Calculated properties

Compound  Space group  System  Theory  Remark  Result  experiment
CuCr2S4  I4_1/amd  Co_Cr center, 1 in 8  DFT-PBEsol  -  density of states within about 0.4 eV of the Fermi energy 0.412 states/eV per atom; spin polarization near the Fermi level 70.56 %; net spin magnetisation per cell 17.17 μB; maximum atom-resolved spin moment 2.414 μB  -
PtPdSi2  P2_1/m  -  PET-OMat-S (machine-learned potential)  -  compression modulus 157 GPa  -
CsRbSb2O6  Fm-3m  Sr_Rb center, 1 in 4  DFT (LDA)  -  density of states within about 0.4 eV of the Fermi energy 0.087 states/eV per atom  -
SnGeO4  I-4m2  (100) surface, 7.8 Å film  HSE06@PBE  -  valence band maximum below the vacuum level 8.10 eV  -
SnPb3Se4  -  freestanding sheet  DFT-PBE  doubtful  valence band maximum below the vacuum level 4.25 eV  -
CoNbO4(110) slab  C2/m  3.6 Å film  DFT-PBEsol  -  mean nearest-neighbour distance 1.836 Å; film thickness (nucleus to nucleus) 3.048 Å; separation of the closest pair of atoms 1.801 Å  -
Ta2CuS4  P3m1  -  PBE+D3(BJ)  doubtful  density of states within about 0.4 eV of the Fermi energy 0.341 states/eV per atom  -
SiCO4  C2221  (110) surface, 13.5 Å film  DFT-PBE  -  specific surface energy 0.02 J/m²  -
hexagonal FeGe  P6/mmm  (10-10) surface, 11.5 Å film  DFT-PBE  -  density of states within about 0.2 eV of the Fermi energy 0.832 states/eV per atom; spin polarization near the Fermi level -31.80 %; maximum atom-resolved spin moment 1.859 μB  -
WSeTe  P-3m1  -  r2SCAN+D3(BJ)  -  lattice parameter a 3.414 Å; cell length c 27.23 Å; density ρ 9.434 g cm⁻³; mean nearest-neighbour distance 2.601 Å; average interlayer spacing 6.806 Å  -
Sb4SSe2Te3  Cm  -  PET-OMat-S+D3(BJ) (machine-learned potential)  without LO-TO splitting  highest Γ-point phonon frequency 211 cm^-1  -
Sn3S5Se  Cm  -  PBEsol+D3(BJ)  -  computed direct gap E_g,dir 0.987 eV  -
HfSiO4(010) slab  Cmmm  13.0 Å film  BLYP  doubtful: it includes the strain energy of another functional's geometry  specific surface energy 0.96 J/m²  -
LiPd2Cu  Fm-3m  -  DFT (LDA)  doubtful: it includes the strain energy of another functional's geometry  heat of formation -0.24 eV atom⁻¹  -
ordered Ta0.5Nb0.5C(110) slab  P4/mmm  4.4 Å film  r2SCAN+rVV10  doubtful  density of states within about 0.2 eV of the Fermi energy 0.378 states/eV per atom  -
SnGe3S6Se2  P1  -  DFT-r2SCAN  -  orientationally averaged electronic relative permittivity ε_r,∞ 5.540; mean long-wavelength refractive index 2.354  -
ScAl3N4  Cm  (010) surface, 4.8 Å film  DFT-PBE  -  valence band maximum below the vacuum level 4.79 eV  -
Ag6InSn  P4/mmm  As substituting for Sn, under +3% of biaxial strain in the (001) plane, 1 in 4  DFT (LDA)  -  substitutional energy 0.41 eV  -
SnGeSb4Se8  -  freestanding sheet  DFT-r2SCAN  -  computed energy band gap 0.52 eV  -
MnP-type NiSi  Pnma  -  DFT-PBE  -  volume 12.2 A^3/atom  volume = 12.09 Å³/atom (diffraction)
Zr4Ni3PdSn4  P-43m  -  DFT-PBE  -  G_H 67.76 GPa; Hill-averaged Young's modulus 171.2 GPa; highest phonon frequency at q = 0 for the cell used in the calculation 220.9 cm^-1; ΔH_mix relative to ZrNiSn (F-43m) and ZrPdSn (F-43m) 7.835 meV atom⁻¹; Poisson's ratio (Voigt–Reuss–Hill average) 0.264; v_L (polycrystal) 5.214 km s⁻¹  -
YNbO4(010) slab  P2/c  10.8 Å film  SevenNet-0 (machine-learned potential)  -  specific surface energy 1.07 J/m²  -
TiVO4(100) slab  Cmmm  6.4 Å film  DFT-PBEsol  -  specific surface energy 0.34 J/m²  -
Nb(111) slab  -  7.6 Å film  DFT-r2SCAN  -  computed energy band gap 0.00 eV  bulk Nb (Im-3m): band gap = 0 eV (a metal, no gap)
SrCaAl2O6  P4/mmm  -  r2SCAN+D3(BJ)  doubtful  density of states within about 0.4 eV of the Fermi energy 0.590 states/eV per atom  -
1T'-TaTe2  C2/m  freestanding sheet, 1 layer  r2SCAN+D3(BJ)  -  mean nearest-neighbour distance 2.741 Å; height difference Δz between the highest and lowest atoms 3.982 Å; lattice parameter a 3.628 Å; b lattice parameter 19.19 Å  -
YScAlN3(11-20) slab  P3m1  6.3 Å film  DFT (LDA)  -  mean nearest-neighbour distance 1.992 Å; film thickness (nucleus to nucleus) 5.197 Å; separation of the closest pair of atoms 1.847 Å  -
YIrCoSi2(100) slab  I-4m2  4.0 Å film  DFT-PBE  -  E_vac − E_F 4.16 eV  -
ordered Cd0.5Hg0.5I2  P-4m2  Te_I center (next to 2 Cd), 1 in 16  PBE0  -  computed highest occupied to lowest unoccupied eigenvalue gap 1.872 eV; net spin magnetisation per cell 1 μB; maximum atom-resolved spin moment 0.472 μB  -
Tl2SnF6  P-3m1  -  DFT (LDA)  -  computed energy band gap 4.21 eV  -
SnMgO2(010) slab  P2_1/m  5.3 Å film  DFT-PBEsol  -  specific surface energy 0.87 J/m²  -
Ba2AlTaO6  P4/mmm  neutral O_i center, 30-atom cell, from the pure elements  DFT (LDA)  -  energy of formation 1.03 eV  -